Computed values

Within r²SCAN+U+rVV10, FeCdI₄ (space group I4̄) is found to have a magnetic moment of 0.0 μB per atom.
Hf₃PuNa₄S₈ (space group R3̄m) was studied in DFT-r2SCAN, where its states at Fermi level with spin-orbit coupling equals 0.29 per eV per atom.
Within DFT-r2SCAN, In₄Mg₃La₂ (space group Cmce) is found to have a nearest neighbours (Mg–In) of 2.89 Å and a nearest neighbours (La–In) of 3.45 Å.
In₂Pt₉Sb (space group P4/mmm) was studied in DFT-r2SCAN, where its interband ε2 (0.5 eV) equals 18, its interband ε2 (0.75 eV) equals 24, its interband ε2 (1 eV) equals 29, its interband ε2 (1.25 eV) equals 41, its interband ε2 (1.5 eV) equals 41 and its interband ε2 (2 eV) equals 44.
Within r²SCAN+U, CaNi₂As₂O₈ (space group R3̄) is found to have a volume of 12 Å³ per atom.
PtC₁₀N₂H₈Cl₄ (space group P1̄) was studied in r²SCAN+rVV10, where its hole mass (at 3° from b) equals 24 m_e.
Within r²SCAN+rVV10, BiGaAl2Se6 (space group C2/c) is found to have an electron effective mass of 0.61 electron masses.
Au₄PtCa₅ (space group P4/mmm) was studied in DFT-r2SCAN, where its volume equals 23 Å³ per atom.
Within DFT-r2SCAN, Ga₉Y₂Ca (space group P4/mmm) is found to have a permittivity at 633 nm (ε1) of -24 and a permittivity at 633 nm (ε2) of 33.
Within r²SCAN+U, VSr₂O₄ (space group P2₁/c) is found to have a bulk modulus of 87 GPa. Experimentally, VSr2O4 (I4/mmm) has a bulk modulus of 135 GPa (powder, Vinet fit).
PaRbCsO₄ (space group I4mm) was studied in DFT-r2SCAN, where its mean Bader basin volume (Cs) equals 34.4 Å³, its mean Bader basin volume (Rb) equals 26.9 Å³, its mean Bader basin volume (Pa) equals 15.3 Å³ and its mean Bader basin volume (O) equals 16.6 Å³.
AuLi₃S₂ (space group Ibam) was studied in DFT-r2SCAN, where its electron mass (along a) equals 0.38 m_e, its electron mass (along b) equals 0.45 m_e and its electron mass (along c) equals 0.47 m_e.
Mg4RhPt3 (space group I4/mmm) was studied in DFT-r2SCAN, where its elastic constant (C11) equals 235 GPa, its elastic constant (C12) equals 55.3 GPa, its elastic constant (C13) equals 107 GPa, its elastic constant (C33) equals 201 GPa, its elastic constant (C44) equals 88.2 GPa and its elastic constant (C66) equals 21.1 GPa.
Within DFT-HSE06, ReKO₄ (space group I4₁/a) is found to have a calculated band gap of 5.7 eV.
Ra3Ni2H12 (space group P-3m1) was studied in DFT-r2SCAN, where its field gradient Vzz (Ni) equals -0.19 ×10²¹ V/m², its field gradient's asymmetry (Ni) equals 0.00, its quadrupole coupling size (Ni) equals 0.743 MHz and its highest NQR line (Ni) equals 0.372 MHz.
Within DFT-r2SCAN, Sn₂Mg₆Ba (space group P4/mmm) is found to have a bulk modulus of 40 GPa.
Within DFT-r2SCAN, Rh₄Mg₃Lu (space group R3̄m) is found to have a nearest neighbours (Mg–Rh) of 2.64 Å and a nearest neighbours (Lu–Rh) of 2.75 Å.
Within r²SCAN+rVV10 shifted to the HSE06 gap, UKH₂Br₈ (space group P1̄) is found to have a refractive index at long wavelengths of 1.84, an electronic permittivity of 3.37, a refractive index at 589 nm of 1.91, a birefringence at long wavelengths of 0.070, a birefringence at 589 nm of 0.071 and a Abbe number of 14.
Mg₂CeSi₂ (space group P4/mmm) was studied in DFT-r2SCAN, where its absorption of a small sphere in water (400 to 700 nm) equals 13 μm²/μm³ and its absorption of a small sphere in water (700 to 1350 nm) equals 5.3 μm²/μm³.
Within DFT-r2SCAN, WCa₃O₅Cl₂ (space group Pnma) is found to have a distance to the next valence band of 0.00 eV.
yavapaiite-type BaGeP₂O₈ was studied in DFT-r2SCAN, where its mean Bader basin volume (Ba) equals 24.7 Å³, its mean Bader basin volume (Ge) equals 5.7 Å³, its mean Bader basin volume (P) equals 2.8 Å³ and its mean Bader basin volume (O) equals 14.8 Å³.
TmNaRb₂Cl₆ (space group Fm3̄m) was studied in DFT-HSE06 (remark: 4f levels left out), where its calculated band gap equals 6.6 eV.
PdY₂Ge₆ (space group Amm2) was studied in DFT-r2SCAN, where its states at the Fermi level equals 0.23 per eV per atom.
Within DFT-r2SCAN, ZnIr₆Sc₅ (space group Immm) is found to have a colour CIELAB (L*) of 77, a colour CIELAB (a*) of 3, a colour CIELAB (b*) of 17 and a colour CIELAB (C*) of 17.
Within r²SCAN+rVV10, Cs2NaAmBr6 (space group Fm-3m) is found to have a site moments (Am) of 5.82 μB.
Within r²SCAN+SOC, Cu₂Co₂Ca₃P₄ (space group P3̄m1) is found to have a magnetic anisotropy constant of 0.061 MJ/m³ and a magnetic anisotropy energy of 0.036 meV per magnetic atom.
RuFeLaSi₂ (space group I4̄m2) was studied in DFT-r2SCAN, where its volume equals 17 Å³ per atom.
TlCoCl3 (space group Pbca) was studied in r²SCAN+U shifted to the HSE06 gap, where its refractive index at long wavelengths equals 1.94, its electronic permittivity equals 3.77, its refractive index at 589 nm equals 1.99, its birefringence at long wavelengths equals 0.016, its birefringence at 589 nm equals 0.018 and its Abbe number equals 28.
Hg₃PdCs (space group Pm3̄m) was studied in DFT-r2SCAN, where its permittivity at 633 nm (ε1) equals -1.9 and its permittivity at 633 nm (ε2) equals 5.7.
C₂₁H₂₈Cl₆O₃ (space group P1) was studied in DFT-HSE06, where its calculated band gap equals 3.9 eV.
Within r²SCAN+U, RbMn2Ti2O7 (space group Imm2) is found to have a volume of 13 Å³ per atom.
Within DFT-r2SCAN, Ga₂CuNi₃ (space group P4/mmm) is found to have an electrons per atom (filled shells, Ni 3d) of 8.9, a band centre from the Fermi level (filled shells, Ni 3d) of -2.07 eV, an electrons per atom (filled shells, Cu 3d) of 9.7, a band centre from the Fermi level (filled shells, Cu 3d) of -3.02 eV, an electrons per atom (filled shells, Ga 4s) of 1.1 and a band centre from the Fermi level (filled shells, Ga 4s) of -7.82 eV.